With hybrid DFT (HSE06), we obtain for Ti3Nb2Mo2 (C2/m, No. 12) a volume of 17 Å³/atom.
Calculations on Ba2BiTaO6 (C2/m) (-3% biaxial strain in the (010) plane) with MACE-MPA-0 (machine-learned potential) yield a volume of 16 Å³/atom.
Calculations on half-Heusler YNiSb with DFT-PBEsol yield a volume of 21 Å³/atom. Measurements on it find a volume of 20.96 Å³/atom (diffraction).
Calculations on Ba2TiSnO6 (P4/mmm, No. 123) with MACE-MPA-0 (machine-learned potential) yield a volume of 14 Å³/atom.
Calculations on AlRu2MoN4 (P3m1, No. 156) with DFT (r2SCAN) yield a volume of 10 Å³/atom.
With DFT-PBEsol, we obtain for Y6PdIn2 (P-62m, No. 189) a volume of 27 Å³/atom.
Calculations on InGaAs2 (P3m1) with PET-MAD-S 1.6 (machine-learned potential) yield a volume of 26 Å³/atom.
Calculations on C6H6Se4 (P21) with r²SCAN+D3(BJ) yield a volume of 14 Å³/atom.
Calculations on ScAuAl (P-62m, No. 189) with hybrid DFT (HSE06) yield a volume of 18 Å³/atom.
With HSE06+D3, we obtain for Sb4O2S2TeSe (P-1, No. 2) (P-1 ordering, 100% unlike pairs) a volume of 24 Å³/atom.
Calculations on Hf4SnS7Se3 (P3m1, No. 156) (+0.8% [11-20] uniaxial strain) with r²SCAN+D3(BJ) yield a volume of 23 Å³/atom.
With OFR2, we obtain for Y2Pt4InGa (P-3m1, No. 164) a volume of 19 Å³/atom.
Calculations on RbCl (R3m, No. 160) with r²SCAN+D3(BJ)-ATM yield a volume of 35 Å³/atom. Measurements on RbCl (Fm-3m) find a volume of 35.63 Å³/atom (diffraction).
With DFT-PBEsol, we obtain for ZrW3CrN5 (R3m, No. 160) a volume of 10 Å³/atom.
With hybrid DFT (HSE06), we obtain for Ta3Co4Ge4 (Immm, No. 71) a volume of 14 Å³/atom.
Calculations on CSe2 (P42/mnm) with HSE06+D3 (remark: doubtful: it relaxed to a cell whose proportions differ from the given one's by over 8%) yield a volume of 36 Å³/atom.